GGA-PBEsol predicts that cobalt (Fm-3m) (uniaxial [001] strain of -3%) has a mean density of states in a window of roughly ±0.2 eV centred on EF of 1.135 states/eV per atom, an average electron speed at the Fermi level of 3.741 10⁵ m/s, a spin polarisation in the vicinity of the Fermi level of -73.54 %, a maximum site-projected spin moment of 1.684 Bohr magnetons, an E_strain of 5.089 meV per atom and a uniaxial stress (tension positive) of -4.800 GPa. Measurements on Co (cubic close-packed (fcc), nanocrystalline, Fm-3m) find an ordered moment of 1.8 μB (film, 21.6 nm, for Co, 300 K, SQUID magnetometry).
HSE06 predicts that Ga5NPAs3 (Cm) has a cell volume per atom of 20 A^3/atom.